Formula & Space group & System & Theory & Remark & Result & experimental value \\
\hline
CoInSi & No. 11 & (010)-plane biaxial strain: +3% & HISS & - & calculated VBM–CBM gap 0.0 eV & - \\
Cs2SnCl5Br & I4mm & - & GGA-PBEsol & without LO-TO splitting & highest Γ-point phonon frequency 291 1/cm & - \\
NaNbS$_{3}$ & No. 148 & - & GGA-PBEsol & - & atomic volume 22 Å3/atom & - \\
CdInGaSiO6 & R3 & - & GGA-PBEsol & - & incompressibility 188 GPa & - \\
M'-LuTaO$_{4}$ & - & (100)-plane biaxial strain: +2.4% & PET-OMat-S (machine-learned potential) & - & elastic strain energy 7.990 meV/atom; average in-plane stress (tensile positive) 4.261 GPa & - \\
AlScN$_{2}$ & No. 12 & (100)-plane biaxial strain: -1.5% & GGA-PBEsol & doubtful & orientationally averaged electronic relative permittivity ε$_{r}$,∞ 8.311; directionally averaged long-wavelength refractive index 2.883 & - \\
BaSeWO6 & P3 & - & r²SCAN & - & hole effective mass m$_{h}$* harmonically averaged over directions 9.064 mₑ; Hill-averaged shear modulus G$_{H}$ 17.43 GPa; Young's modulus E in the Hill approximation 46.76 GPa; elastic stiffness c11 86.22 GPa; elastic stiffness c12 60.59 GPa & - \\
SrAg$_{5}$In & No. 119 & - & r²SCAN & - & formation energy per atom -0.2 eV atom⁻¹ & - \\
Mg$_{2}$CdHgS$_{2}$Se$_{2}$ & No. 25 & (010)-plane biaxial strain: +3% & mTASK & - & calculated VBM–CBM gap 2.6 eV & - \\
AlAs & - & - & GFN1-xTB (tight binding) & - & atomic volume 22 Å3/atom & volume = 22.67 Å³/atom (diffraction) \\
Zr2SiAsTe2 & P-4m2 & +2.25% biaxial strain in the (001) plane & LDA & without LO-TO splitting & highest Γ-point phonon frequency 335 1/cm & - \\
FeCo5 & P-62m & - & HISS & doubtful: the cell isn't fully relaxed & calculated VBM–CBM gap 0.0 eV & - \\
TiMoWAl & No. 99 & - & GGA-PBEsol & - & atomic volume 15 Å3/atom & - \\
Ca$_{2}$ZnO$_{3}$ & No. 12 & - & r²SCAN & - & formation energy per atom -2.6 eV atom⁻¹ & - \\
LiIn$_{4}$F$_{5}$ & No. 87 & - & GGA-PBEsol & - & elastic stiffness c13 30.81 GPa; elastic stiffness c33 51.45 GPa; elastic stiffness c44 29.33 GPa; Hill-averaged Poisson ratio 0.316; longitudinal sound velocity v$_{l}$ (polycrystalline) 3.046 km s⁻¹; shear sound speed (polycrystalline) 1.581 km s⁻¹ & - \\
NiInSn & No. 46 & - & r²SCAN & - & atomic volume 18 Å3/atom & - \\